Calculations on rhombohedral NaLi₂AlF₆ (sodium lithium aluminum fluoride) [R3̄] with GGA-PBEsol (remark: without LO-TO splitting) yield a highest zone-center phonon frequency of 587 cm⁻¹.

With PET-OMat-S (machine-learned potential), we obtain for monoclinic Cs₂BaZn₂Se₃S [Cm] (remark: without LO-TO splitting) a highest zone-center phonon frequency of 254 cm⁻¹.

With optB88-vdW, we obtain for tetragonal Mg₂BC₂ [I4/mmm] a density of states within about 0.2 eV of the Fermi level of 0.193 states/eV per atom.

Calculations on hexagonal La₃AuAl₃Si₂ (lanthanum gold aluminum silicide) [P6̄2m] with HSE (remark: without LO-TO splitting) yield a highest zone-center phonon frequency of 299 cm⁻¹.

With PET-OMat-S (machine-learned potential), we obtain for Ru2Cu2Co [Immm] (on the lattice of Ru2Rh2Co) (remark: without LO-TO splitting) a highest zone-center phonon frequency of 232 cm⁻¹.

With vdW-DF-cx, we obtain for γ''-NbNi3 [I4/mmm] (+1% uniaxial strain along [110]) (remark: without LO-TO splitting) a highest zone-center phonon frequency of 281 cm⁻¹.

With PET-MAD-S 1.6+D3(BJ) (machine-learned potential), we obtain for monoclinic Be₂Br₃I [Cm] a lowest optical phonon at the zone centre (negative if imaginary) of 46.08 cm⁻¹.

Calculations on monoclinic CaThBr₆ (calcium thorium bromide) [C2/m] with HSE06+D3(BJ) yield a lowest optical phonon at the zone centre (negative if imaginary) of 28.48 cm⁻¹.

With rVV10, we obtain for HfPbSe3Te [P3m1] (+0.8% biaxial strain in the (0001) plane) a volume of 29.0 Å³ per atom.

Calculations on tetragonal MgGa₂Se₄ (magnesium gallium selenide) [P4̄2m] (using the MgAl₂Se₄ cell parameters) with HSE yield a calculated smallest direct gap of 2.303 eV. Measurements on unstrained MgGa2Se4 (defect chalcopyrite-like, tetragonal, I-4) find a band gap of 2.96 eV (powder, 300 K, UV-Vis-NIR diffuse reflectance).

Calculations on rhombohedral Ag₂SnTeO₆ [R3] with r2SCAN+D3(BJ)-ATM yield a volume of 13.7 Å³ per atom.

With LAK, we obtain for tetragonal intermetallic CaZr₂Ir₂ [I4/mmm] (+3% (001) biaxial strain) a density of states within about 0.2 eV of the Fermi level of 0.764 states/eV per atom, an energy relative to the unstrained cell of 18.39 meV/atom and a mean in-plane stress, positive in tension of 4.091 GPa.

With SCAN+rVV10, we obtain for AlNbO4 [Cmmm] (-3% uniaxial strain along [100]) a calculated band gap of 1.96 eV.

With r²SCAN, we obtain for trigonal Mg₂CdHgTe₄ (magnesium cadmium mercury telluride) [P3m1] a calculated band gap of 0.96 eV.

Calculations on rhombohedral Sb₂S₂Se [R3̄m] with PET-MAD-S 1.6+D3(BJ) (machine-learned potential) yield a formation energy of -0.29 eV per atom.

Calculations on InGa2BP4 [R3m] (+1% biaxial strain in the (0001) plane, other dimensions held) with GGA-PBEsol yield a lowest optical phonon at the zone centre (negative if imaginary) of 51.28 cm⁻¹.

Calculations on Ge3Te [P4/mmm] with r²SCAN yield a Drude plasma energy (mean over directions) of 7.858 eV, a Drude plasma energy (in the basal plane) of 7.579 eV, a Drude plasma energy (along c) of 8.389 eV, a resistivity times mean free path, ρλ (mean over directions) of 10.63 10⁻¹⁶ Ω m², a resistivity times mean free path, ρλ (in the basal plane) of 11.32 10⁻¹⁶ Ω m² and a resistivity times mean free path, ρλ (along c) of 9.466 10⁻¹⁶ Ω m².

Calculations on rhombohedral intermetallic MoPd₃ [R3̄m] (under +6.75% shear between [11̄00] and [112̄0]) with HSE yield a lowest optical phonon at the zone centre (negative if imaginary) of 64.78 cm⁻¹.

Calculations on L12 Fe₃Ga (+2% (001) biaxial strain, out-of-plane dimension fixed) with r²SCAN yield a density of states within about 0.2 eV of the Fermi level of 0.463 states/eV per atom, a mean Fermi velocity of 3.606 10⁵ m/s, a spin polarisation near the Fermi level of -30.16 %, a largest spin moment on one atom of 2.638 μB, an energy relative to the unstrained cell of 10.27 meV/atom and a mean in-plane stress, positive in tension of 6.205 GPa. Measurements on unstrained Fe3Ga (Fm-3m) find an ordered moment of 1.5 μB (for Fe, 298 K, site A).

Calculations on Hf3NbC2N2 [P-6m2] with SevenNet-l3i5 (machine-learned potential) yield a volume of 12.1 Å³ per atom.

With GGA-PBEsol, we obtain for tetragonal SrAgLiSi₂ (strontium silver lithium silicide) [I4̄m2] a resistivity at 300 K of 14.6 μΩ cm.

Calculations on rhombohedral Zn₃Hg₂Te₅ (zinc mercury telluride) [R3m] with r²SCAN yield a density of 6.569 g/cm³, a mean distance to the nearest neighbour of 2.685 Å, a lattice constant a of 4.446 Å, a lattice constant c of 54.73 Å and a mean distance from the Zn site to its 4 nearest neighbours of 2.681 Å.

Calculations on orthorhombic Y₂Sc₂GaN₅ (yttrium scandium gallium nitride) [Immm] with PET-OMat-S (machine-learned potential) yield a formation energy of -1.40 eV per atom.

With SG4, we obtain for monoclinic Mg₂NaInSe₄ (magnesium sodium indium selenide) [Cm] a calculated band gap of 1.02 eV.